DFT results

According to r2SCAN+rVV10, HgPd₂Te [P6̄m2] has a calculated band gap E_g of 0.00 eV.
According to HSE06, BiSI [Pmmn] has a calculated band gap E_g of 1.97 eV. As measured, BiSI (Pnma) has an optical gap of 1.56 eV (light polarised E parallel to c).
According to HSE06, RbF₃ [R3̄m] has a calculated band gap E_g of 4.26 eV.
At the PBE level, PdAu3Hg2Tl [R-3m] shows a calculated band gap E_g of 0.00 eV.
At the HSE06 level, Bi(CO3)F [Amm2] shows a calculated band gap E_g of 5.57 eV.
According to HSE06, CuBiSeCl₂ [Cmcm] has a calculated band gap E_g of 1.70 eV. Measurements on CuBiSeCl2 (Pnma) find a band gap of 1.33 eV (powder, 300 K, diffuse reflectance).
According to r2SCAN+rVV10, AcBr₂F [P6₃/mmc] has a calculated band gap E_g of 4.74 eV.
At the HSE06 level, chalcopyrite MgGeAs₂ shows a calculated band gap E_g of 1.57 eV.
At the HSE06 level, BaLiCl₃ [Cmcm] shows a calculated band gap E_g of 6.00 eV.
At the DD-r2SCANH with spin-orbit coupling level, RbLiBr2 [Cmcm] shows a calculated band gap E_g of 7.32 eV.
At the HSE06 level, SnBa₂Cs₂Te [P2₁/m] shows a calculated band gap E_g of 0.72 eV.
At the G0W0 with spin-orbit coupling level, Nb₂BiYO₈ [C2] shows a calculated band gap E_g of 4.05 eV.
At the r2SCAN+rVV10 level, Na2CeO3 [C2/m] shows a calculated band gap E_g of 2.63 eV.
According to an optimally tuned hybrid with spin-orbit coupling, AuPH2 [P4222] has a calculated band gap E_g of 1.29 eV.
According to HSE06, InGeSe₃ [R3̄] has a calculated band gap E_g of 1.41 eV.
According to HSE06+D3, SbPoCl [P6₃mc] has a calculated band gap E_g of 0.61 eV.
According to HSE06, UMgBa₂O₆ [Fm3̄m] has a calculated band gap E_g of 3.94 eV.
According to HSE06, TaHf₂O₂N₃ [Cmcm] has a calculated band gap E_g of 3.02 eV.
According to HSE06, ThPN₃ [Pm3̄m] has a calculated band gap E_g of 0.00 eV.
According to r²SCAN, Al₂Mn [I4/mmm] (no spin) has a calculated band gap E_g of 0.00 eV.
According to HSE06, LiCdBO3 [P-6] has a calculated band gap E_g of 3.88 eV.
According to r2SCAN+rVV10, PtCa₃O₄ [Immm] has a calculated band gap E_g of 2.05 eV.
According to HSE06+D3, MgCa₂Te₂I₂ [R3̄m] has a calculated band gap E_g of 3.09 eV.
According to r2SCAN+rVV10, RbTlBr2 [P4/mmm] has a calculated band gap E_g of 2.38 eV.